Computed values

Compound & Space group & Method & Result & experimental value \\
\hline
AlVO3 & R3c & HSE06 & theoretical Eg (direct) 2.95 eV; density 4.51 g/cm3; signed distance to the hull of all other phases (positive above) 40 meV per atom & - \\
ScGa(BO3)2 & R-3 & HSE06 & theoretical Eg (direct) 6.67 eV & - \\
InS & R3m & HSE06+D3 & theoretical Eg (direct) 1.67 eV; theoretical SOC-corrected band gap 1.67 eV; density 4.81 g/cm3; signed distance to the hull of all other phases (positive above) 28 meV per atom & InS (Pnnm): band gap = 1.9 eV (single crystal, 300 K, optical measurements), density = 5.18 g/cm³; InS (β, orthorhombic): smallest direct gap = 2.58 eV \\
Pb3SiO5 & P2_1 & HSE06 & theoretical Eg (direct) 3.23 eV; theoretical SOC-corrected band gap 2.98 eV & - \\
α-BaSn(PO4)2 & - & HSE06 & theoretical Eg (direct) 6.15 eV; theoretical SOC-corrected band gap 5.97 eV; density 4.29 g/cm3; signed distance to the hull of all other phases (positive above) -26 meV per atom & optical gap = 3.65 eV (UV absorption edge, UV-Vis absorption), density = 4.369 g/cm³ (single crystal, 298 K, X-ray density, single-crystal X-ray diffraction) \\
La4Al6O15 & C2/c & HSE06 & theoretical Eg (direct) 6.14 eV; theoretical SOC-corrected band gap 6.11 eV; density 4.69 g/cm3; signed distance to the hull of all other phases (positive above) 93 meV per atom & - \\
Sn2WO5 & P21/c & HSE06 & theoretical Eg (direct) 2.90 eV & - \\
CaMg2Sb2 & P-3m1 & r2SCANh & theoretical Eg (direct) 2.42 eV; theoretical SOC-corrected band gap 1.41 eV; density 3.89 g/cm3; signed distance to the hull of all other phases (positive above) -100 meV per atom & density = 3.95 g/cm³ (Al2CaSi2 type, direct density measurement) \\